LiCdInTe2Se (space group P1), P1 order with 50% unlike pairs by DFT-HSE06 -> computed bandgap 1.5 eV
Cs2KHSe2O8 (space group C2/m, monoclinic) by DFT-HSE06 -> computed bandgap 6.1 eV
In3Al3P4As2 (space group P3m1) by PBEsol+D3 -> computed bandgap 0.9 eV
C16H10ZnN4O2 (space group P-1, triclinic) by LAK -> computed bandgap 2.8 eV
Si6H22N2O6P2 (space group P21/c) by HSE06+D3(BJ) -> computed bandgap 5.1 eV
V5Ta3 (space group P4/mmm, tetragonal) by DFT (LDA) -> computed bandgap 0.0 eV
MgCdZn2S4 (space group R3m), +1.5% biaxial strain in the (0001) plane by DFT-HSE06 -> computed bandgap 2.8 eV
YTaN2O (space group Ima2) by DFT-HSE06 -> computed bandgap 1.9 eV; vs lab value: YTaN2O (alloy, Pnma): band gap = 2.1 eV (diffuse reflectance)
C6H9FO4 (space group P2_12_12_1, orthorhombic) by GW (G₀W₀@r2SCAN) -> computed bandgap 8.0 eV
HfTiNbSn (space group P4mm, tetragonal) by DFT-PBEsol -> computed bandgap 0.0 eV
Ga2AlP3 (space group Cm), at 1 GPa by DFT-PBEsol -> computed bandgap 1.4 eV
CrFePt6 (space group P4/mmm), -1.6% biaxial strain in the (110) plane by PBEsol+DMFT -> computed bandgap 0.0 eV
MgHg2Zn3Te6 (space group Pmm2, orthorhombic), under an applied pressure of 2 GPa by DFT-r2SCAN -> computed bandgap 1.1 eV
CoNi2Pd (space group P4/mmm, tetragonal), +2% biaxial strain in (001), no Poisson relaxation by WC -> computed bandgap 0.0 eV
Ga2B3NSb4 (space group R3m, rhombohedral) by DFT-HSE06 -> computed bandgap 0.0 eV
Bi2GaS4I (space group C2/m, monoclinic) by DFT-r2SCAN -> computed bandgap 1.6 eV